Simulation summary

According to MACE-MPA-0+D3(BJ) (machine-learned potential), BaO₁₂P₄Sr (space group P2/m, No. 10) has a volume of 11.3 Å³/atom.

According to DFT (PBE), VNbC2 (space group Fd-3m) has a volume of 10.2 Å³/atom.

According to PET-MAD-S 1.6 (machine-learned potential), Ta3NbO10 (space group Pm) (+1.2% biaxial strain in the (001) plane) has a volume of 18.3 Å³/atom.

According to DFT (PBEsol), K3InCl6 (space group Fm-3m) has a volume of 31.4 Å³/atom. When K3InCl6 (P21/c) is measured, the volume is 27.65 Å³/atom (295 K, diffraction).

According to SevenNet-l3i5 (machine-learned potential), CaHf₂O₆Sr (space group I4̄2m, No. 121) has a volume of 13.5 Å³/atom.

At the DFT (PBEsol) level, Ti3O5 (space group C2/m) (+0.5% biaxial strain in the (100) plane) shows a volume of 10.7 Å³/atom. As measured, unstrained Ti3O5 (C2/m) has a volume of 10.93 Å³/atom (diffraction).

At the DFT (PBE) level, CN₇Ti₈ (space group Cmmm, No. 65) (+3% equibiaxial strain in (001)) shows a volume of 10.1 Å³/atom.

According to DFT (PBE), YInAlN3 (space group P21) has a volume of 14.5 Å³/atom.

At the DFT (PBEsol) level, thortveitite-type Mg2As2O7 (space group C2/m) (-1.6% uniaxial strain along [100]) shows a volume of 11.8 Å³/atom. As measured, unstrained Mg2As2O7 (C2/m) has a volume of 11.77 Å³/atom (diffraction).

According to DFT (PBEsol), Co₃Mn₂Ni₃ (space group Pmm2, No. 25) has a volume of 10.4 Å³/atom.

At the revPBE level, AlN₄ScY₂ (space group R3̄m, No. 166) shows a volume of 12.5 Å³/atom.

At the DFT (PBE) level, BiNbO₆Sr₂ (space group P4/mmm, No. 123) shows a volume of 15.6 Å³/atom.

At the DFT-LDA level, BCr (space group Pnma, No. 62) shows a volume of 8.0 Å³/atom. Measurements on BCr (Cmcm) find a volume of 8.55 Å³/atom (diffraction).

At the GFN1-xTB (tight binding) level, As₅Ga₅InP (space group Cm, No. 8) shows a volume of 23.9 Å³/atom.

According to DFT (PBEsol), CoPdRu₂Si₈ (space group R3m, No. 160) (external pressure of 6 GPa) has a volume of 13.9 Å³/atom.

At the DFT-LDA level, Ge₄Si₃Sn₃ (space group Cm, No. 8) (-3% equibiaxial strain in (001)) shows a volume of 23.0 Å³/atom.

According to Stillinger-Weber (force field), HgSSeZn (space group P3m1, No. 156) has a volume of 24.0 Å³/atom.

At the BLYP level, NbO₆SnSr₂ (space group P4/mmm, No. 123) shows a volume of 14.8 Å³/atom.

At the PET-OMat-S (machine-learned potential) level, Al₆NiRh₂Ru₃ (space group Cmmm, No. 65) shows a volume of 13.3 Å³/atom.

At the AM05 level, AuNiSn₂ (space group P6̄m2, No. 187) shows a volume of 19.5 Å³/atom.

According to PET-MAD-S 1.6 (machine-learned potential), GeSSeSn (space group R3m, No. 160) (external pressure of 2 GPa) has a volume of 23.4 Å³/atom.

According to DFT (PBE), InAl2Sb3 (space group P1) (+4.5% uniaxial strain along [001]) (remark: doubtful: it relaxed to a cell whose proportions differ from the given one's by over 8%) has a volume of 32.8 Å³/atom.

According to DFT (PBE), L12 NbZn3 (space group Pm-3m) has a volume of 15.2 Å³/atom. As measured, it has a volume of 15.22 Å³/atom (diffraction).

According to DFT (PBE), MgO₄SnZn₂ (space group P4̄2m, No. 111) (external pressure of 12 GPa) has a volume of 12.8 Å³/atom.

According to LAK, IrPt (space group R3̄m, No. 166) has a volume of 15.3 Å³/atom.

At the PET-OMat-S (machine-learned potential) level, Ni2AgCu3 (space group Pm) (-1.2% biaxial strain in the (001) plane) shows a volume of 12.2 Å³/atom.

According to DFT (PBE), AlCo₂Ti (space group P4/mmm, No. 123) (+2% equibiaxial strain in (110)) has a volume of 12.7 Å³/atom.

According to WC, LaNaO₆Zr₂ (space group P4/mmm, No. 123) has a volume of 13.8 Å³/atom.

At the DFT (PBE) level, CNbTi (space group P3m1, No. 156) shows a volume of 13.6 Å³/atom.

At the DFT (PBE) level, CoFe₂Pd (space group P4/mmm, No. 123) (ε_[100] = +0.8%, uniaxial) shows a volume of 12.7 Å³/atom.

At the DFT (PBE) level, Ho₄MnS₇ (space group Cm, No. 8) shows a volume of 21.7 Å³/atom.

At the GFN1-xTB (tight binding) level, Si₃Sn (space group P4̄m2, No. 115) (ε_[110] = +2.25%, uniaxial) shows a volume of 24.3 Å³/atom.